At the BEEF-vdW level, LiLu2OsO6 (No. 14) shows a net spin moment of 0.30 μB per atom.

According to r²SCAN-L, HfNbF6 (No. 225) has a computed bandgap of 0.00 eV.

According to r²SCAN, NaF5 (No. 141) has a ρ of 2.543 g/cm^3, an average nearest-neighbour interatomic distance of 1.794 Å, an a-axis lattice constant of 5.510 Å, a lattice parameter c of 10.15 Å and an avg. NN distance at the Na site (12 neighbors) of 2.706 Å.

According to LDA, Mg2GaN (No. 166) (remark: without LO-TO splitting) has an ω_max(Γ) of 540 cm⁻¹.

According to PET-OMat-S (machine-learned potential), AlTaNb2W4 (No. 12) (remark: without LO-TO splitting) has an ω_max(Γ) of 348 cm⁻¹.

According to MACE-MPA-0 (machine-learned potential), YCoFeGe2 (No. 119) has a compression modulus of 126 GPa.

According to HSE06+D3(BJ), C8H6N2O2Se4 (No. 2) (on the lattice of C8H6N2O2S4) (remark: doubtful) has an electron effective mass m* of 0.57 m_e.

According to r²SCAN+rVV10, Al4As3Sb (No. 24) has an electron effective mass m* of 0.32 m_e.

According to PET-OMat-S (machine-learned potential), B2 AgSc (Pm-3m) (+0.5% biaxial strain in the (001) plane) has an energy difference ΔE with respect to the unstrained lattice of 0.150 meV per atom and an avg. in-plane stress (+ = tension) of 0.245 GPa.

At the SCAN+rVV10 level, CdZn3Se4 (No. 115) shows a heat of formation of -0.73 eV atom⁻¹.

At the rSCAN level, WTaSi4C6 (P3m1) shows a computed bandgap of 0.00 eV.

According to HSE06, rubidium hexafluoroiridate(V) (No. 166) has a net spin moment of 0.25 μB per atom.

At the rVV10 level, C5H4N2O3S2 (No. 2) shows an average volume per atom of 10.9 Å^3/atom. In the lab, it shows a volume of 11.38 Å³/atom (293 K, diffraction).

According to PBEsol+DMFT, TiSnTaS6 (No. 146) (+1.6% biaxial strain in the (0001) plane, other dimensions held) has a maximum long-time d-shell magnetic moment in the paramagnetic phase of 0.046 μ_B, a largest instantaneous d-shell moment m_inst of 1.449 μ_B and an effective mass enhancement of 1.051.

At the PET-OMat-S (machine-learned potential) level, Mo2Rh3Co3 (No. 38) shows a min. optical phonon freq. at Γ (imag. as negative) of 117.0 cm⁻¹.

According to HSE06+D3(BJ), HfTi2Te6 (P-31m) (P-31m order with 33% unlike pairs) has a density of states within about 0.4 eV of the Fermi energy of 0.277 states/eV per atom.